First-principles data

BaAlSiH (space group P3m1), -1.6% uniaxial strain along [0001]
functional: vdW-DF
theoretical lowest direct band-gap energy E_dir: 1.268 eV

wurtzite GaN (space group P63mc), +1.6% biaxial strain in the (11-20) plane
functional: GW (G₀W₀@PBE)
theoretical lowest direct band-gap energy E_dir: 2.800 eV
lab value: unstrained GaN (2H, P63mc): band gap 3.4 eV

zincblende InSb, under 2 GPa pressure
functional: PBEsol0
theoretical lowest direct band-gap energy E_dir: 1.022 eV
lab value: InSb (sphalerite, F-43m) at ambient pressure: band gap 0.18 eV (at Γ)

zinc-blende GaAs (space group F-43m)
functional: GGA-PBEsol
theoretical lowest direct band-gap energy E_dir: 0.425 eV
lab value: band gap 1.42 eV (300 K, bulk)

B3 BeS
functional: GW (G₀W₀@PBEsol)
theoretical lowest direct band-gap energy E_dir: 7.184 eV

NaN3 (space group C2/m)
functional: GW (G₀W₀@LDA)
theoretical lowest direct band-gap energy E_dir: 7.748 eV

zincblende AlAs, uniaxial strain ε = -1.2% along [110]
functional: HSE
theoretical lowest direct band-gap energy E_dir: 2.816 eV
lab value: unstrained AlAs (zincblende, F-43m): smallest direct gap 3.02 eV (300 K, earlier measurement quoted from literature)

LiI (space group Fm-3m)
functional: GW (G₀W₀@PBEsol)
theoretical lowest direct band-gap energy E_dir: 6.180 eV
lab value: optical gap 5.94 eV (lowest exciton peak)

ZrGeC2 (space group P3m1), lattice fixed to that of ZrSiC2
functional: AM05
theoretical lowest direct band-gap energy E_dir: 1.080 eV

TiSi2C3 (space group P3m1)
functional: WC
theoretical lowest direct band-gap energy E_dir: 1.238 eV

GaAlSb2 (space group P-4m2)
functional: PBE+D3(BJ)
theoretical lowest direct band-gap energy E_dir: 0.557 eV

Tl3VSe4 (space group I-43m)
functional: r²SCAN
theoretical lowest direct band-gap energy E_dir: 1.833 eV